Simulation summary

formula  space group  case  theory  remark  result  measured
LiLa2NbO6  P21/c  +0.5% uniaxial strain along [001]  MS2  -  theoretical smallest direct gap 3.874 eV  -
CV2  P-3m1, trigonal  -2% biaxial strain in the (11-20) plane  v2-sregTM  -  mean Fermi velocity 2.288 10⁵ m/s  -
Ga5Al2As3Sb4  R3m, rhombohedral  -  SevenNet-0 (machine-learned potential)  -  shear modulus (Hill average) 19.32 GPa; Young's modulus (Hill average) 50.96 GPa; elastic constant C11 74.49 GPa; elastic constant C12 34.23 GPa; elastic constant C13 31.34 GPa; elastic constant C33 79.38 GPa  -
Ti2Rh2GaAl  P-6m2  -  MACE-MPA-0 (machine-learned potential)  -  lowest optical phonon at the zone centre (negative if imaginary) -95.90 cm⁻¹  -
MnFe15  Pm-3m, cubic  -  OFR2  -  magnetic moment 2.07 μB per atom  -
Cr8Ta  I4/mmm  -  PBEsol  -  volume 11.9 Å³ per atom  -
K2TiN2  P-3m1, trigonal  -  r2SCAN  -  density 2.768 g/cm³; mean distance to the nearest neighbour 2.309 Å; lattice constant a 3.175 Å; lattice constant c 10.59 Å; mean distance from the K site to its 3 nearest neighbours 2.597 Å  -
Zr3Ti3GaBi2  P-62m, hexagonal  +1.6% biaxial strain in the (0001) plane  PBEsol  -  density of states within about 0.2 eV of the Fermi level 0.454 states/eV per atom; energy relative to the unstrained cell 6.039 meV/atom; mean in-plane stress, positive in tension 2.831 GPa  -
SiSe2 (silicon(IV) selenide)  Ibam, orthorhombic  +1.5% uniaxial strain along [100]  N12  -  hole mass (harmonic mean over directions) 1.627 m_e  -
NbSn2Se3S3  R3, rhombohedral  -  rev-vdW-DF2  -  formation energy -0.59 eV per atom  -
CsCaBi  P4/nmm, tetragonal  at 3 GPa  DD-RSH-CAM  -  theoretical band gap 2.26 eV  -
FeAu2In  Pmmm, orthorhombic  +1.5% uniaxial strain along [100]  HSE03  doubtful: it relaxed to a cell whose proportions differ from the given one's by over 8%  density of states within about 0.4 eV of the Fermi level 0.342 states/eV per atom; largest spin moment on one atom 3.514 μB; energy relative to the unstrained cell -4.807 meV/atom; uniaxial stress, positive in tension -1.017 GPa  -
Ag2Tl  Cmcm, orthorhombic  -  r2SCAN+SOC  -  formation energy 0.09 eV per atom  -
C40 chromium disilicide  -  -  mBJ  -  theoretical band gap 0.55 eV  band gap 0.3 eV (approximate value)
LuNiIn2  Cmcm, orthorhombic  -  SevenNet-l3i5 (machine-learned potential)  doubtful: it relaxed to a cell whose proportions differ from the given one's by over 8%  formation energy -0.42 eV per atom  -
Sc2CuC2  C2/m, monoclinic  -3% uniaxial strain along [001]  r2SCAN  -  density of states within about 0.2 eV of the Fermi level 0.326 states/eV per atom; energy relative to the unstrained cell 3.491 meV/atom; uniaxial stress, positive in tension -2.534 GPa  -
SnS (stannous sulfide)  P2_1/m, monoclinic  -  HSE06  -  theoretical band gap 0.90 eV  SnS (alpha-SnS, orthorhombic Pnma): band gap 1.05 eV
HfZr2MoN4  C2, monoclinic  -  PBEsol+DMFT  -  largest lasting moment of a d shell in the paramagnet 0.194 μB; largest instantaneous moment of a d shell 1.639 μB; mass enhancement of the quasiparticles 1.117  -
Nb2Ru5Co  Pmmm, orthorhombic  -  r2SCAN  -  lattice constant a 3.833 Å; lattice constant b 3.840 Å; lattice constant c 7.660 Å; density 11.04 g/cm³; mean distance to the nearest neighbour 2.683 Å  -
Ti3NiS6  R-3, rhombohedral  +1.5% uniaxial strain along [1-100]  PBEsol  -  theoretical band gap 0.00 eV  unstrained Ni0.3333TiS2 (alloy): band gap 0 eV (a metal, no gap)
PtZr3S6Se2  R-3m, rhombohedral  -  LAK  doubtful: it includes the strain energy of another functional's geometry  formation energy -1.32 eV per atom  -
M'-LuTaO4  P2/c  +1% biaxial strain in the (100) plane  HSEsol  -  theoretical band gap 5.64 eV  -
GdOH  R-3m, rhombohedral  -  r2SCAN  -  elastic constant C33 167.9 GPa; elastic constant C44 56.94 GPa; largest spin moment on one atom 6.751 μB; Poisson's ratio (Hill average) 0.273; longitudinal speed of sound in a polycrystal 5.100 km/s; transverse speed of sound in a polycrystal 2.852 km/s  -
Co6Ga2Al  C2/m, monoclinic  -  MACE-MPA-0 (machine-learned potential)  -  lowest optical phonon at the zone centre (negative if imaginary) -54.92 cm⁻¹  -